Computed values

Sr$_2$ScNbO$_6$ in #225 was studied in PBEsol (remark: without LO-TO splitting), where its highest-frequency Γ mode without LO–TO splitting equals 853 cm⁻¹. Within MACE-MPA-0 (machine-learned potential), Ca$_3$AlO in #221 (-0.5% uniaxial strain along [110]) is found to have a lowest zone-centre optic mode frequency (negative when imaginary) of 123.4 cm⁻¹. LaCoGe$_3$ in #107 was studied in PET-OMAD-S (machine-learned potential), where its average volume per atom equals 18.0 Å³ per atom. Experiment gives LaCoGe3 (I4mm) a volume of 18.67 Å³/atom (diffraction). Within RS-DDH+SOC, Sr$_2$HfTe$_4$ in #55 is found to have a calculated E$_{gap}$ of 0.93 eV. Within HSE06, sodium chloride (NaCl) in #136 is found to have an enthalpy of formation of -1.87 eV/atom. In the lab, NaCl (halite, Fm-3m) shows a formation enthalpy of -411.15 kJ/mol, or -2.1307 eV/atom (298 K). Within HSE06, ZrGaGe2 in I4/mmm is found to have an enthalpy of formation of -0.30 eV/atom. Within HSE12s, LuScHf2Ge8 in Cm is found to have a density of electronic states g(E) within roughly 0.4 eV on either side of the Fermi level of 0.248 states/eV per atom. Ca$_2$HgO$_2$Cl$_2$ in #12 was studied in DSH, where its calculated E$_g$^dir equals 6.766 eV. Within PBEsol, SrPt$_2$Cu$_3$ in #191 is found to have a resistivity–mean free path product in the basal plane of 14.91 10⁻¹⁶ Ω m², a ρλ figure of merit for c-axis transport of 11.64 10⁻¹⁶ Ω m², a Poisson's ratio (Voigt–Reuss–Hill average) of 0.315, a longitudinal sound speed in the polycrystalline material of 4.235 km s⁻¹, an isotropic aggregate V$_S$ of 2.200 km s⁻¹ and a Debye temperature derived from elastic moduli of 287.6 K. Within GFN1-xTB (tight binding), wurtzite AlAs in P63mc is found to have an average volume per atom of 21.7 Å³ per atom. Experimentally, AlAs (F-43m) has a volume of 22.67 Å³/atom (diffraction). Within HSE06, CdSnZn$_2$Te$_4$ in #82 is found to have an average volume per atom of 34.4 Å³ per atom. rhombohedral barium titanate (+0.5% uniaxial strain along [11-20]) was studied in LDA, where its elastic strain energy equals 0.212 meV/atom and its uniaxial stress (tension positive) equals 1.053 GPa. Within PBEsol, LiZnAsO$_4$ in #82 (remark: without LO-TO splitting) is found to have a highest-frequency Γ mode without LO–TO splitting of 787 cm⁻¹. Within r2SCAN, barium metasilicate (BaSiO$_3$) in #166 (+1.2% biaxial strain in the (11-20) plane) is found to have an elastic strain energy of 3.669 meV/atom and a mean in-plane stress σ$_∥$ (positive = tensile) of 4.046 GPa. Within MACE-MPA-0 (machine-learned potential), InAl3P3As in Pm (on the lattice of GaAl3P3As) (remark: without LO-TO splitting) is found to have a highest-frequency Γ mode without LO–TO splitting of 451 cm⁻¹. Ba2Nb2O7 in C2/m was studied in PBEsol, where its m$_h$* (harmonic average over directions) equals 2.589 m_e, its polycrystalline shear modulus in the Voigt-Reuss-Hill approximation equals 15.46 GPa, its VRH-averaged elastic modulus E equals 42.31 GPa, its Poisson's ratio (Voigt–Reuss–Hill average) equals 0.368 and its longitudinal sound speed in the polycrystalline material equals 4.140 km s⁻¹. KAgO2 in C2/m was studied in MACE-MPA-0 (machine-learned potential), where its lowest zone-centre optic mode frequency (negative when imaginary) equals 79.14 cm⁻¹. Within LDA, CaMgYZn in #99 (remark: doubtful) is found to have a density of electronic states g(E) within roughly 0.2 eV on either side of the Fermi level of 0.888 states/eV per atom. Within PBEsol, BiScO3 in R3c is found to have an enthalpy of formation of -2.46 eV/atom. Within r2SCAN, CoPd$_3$ in #123 (+2% biaxial strain in the (001) plane, other dimensions held) (remark: without LO-TO splitting) is found to have a highest-frequency Γ mode without LO–TO splitting of 224 cm⁻¹. LuMgNO in #123 (on the lattice of LuFeNO) was studied in HSE06 (remark: without LO-TO splitting), where its highest-frequency Γ mode without LO–TO splitting equals 591 cm⁻¹. Within r2SCAN, Sn2Si3Ge5 in R3m (+1.5% shear strain between [0001] and [1-100]) is found to have a mean distance to the closest neighbouring atom of 2.442 Å, a min. Ge–1NN distance of 2.386 Å and a largest Ge–ligand distance in the first coordination shell of 2.650 Å. Within LDA (VWN), hexagonal La2O3 in P-3m1 (+2% uniaxial strain along [1-100], other dimensions held) is found to have a calculated E$_g$^dir of 3.830 eV. In the lab, La2O3 (C-form, Ia-3) shows an optical gap of 5.6 eV (film, onset of strong absorption, UV absorption edge). Within PET-OMAD-S (machine-learned potential), gallium monoxide (GaO) in #44 (remark: without LO-TO splitting) is found to have a highest-frequency Γ mode without LO–TO splitting of 606 cm⁻¹.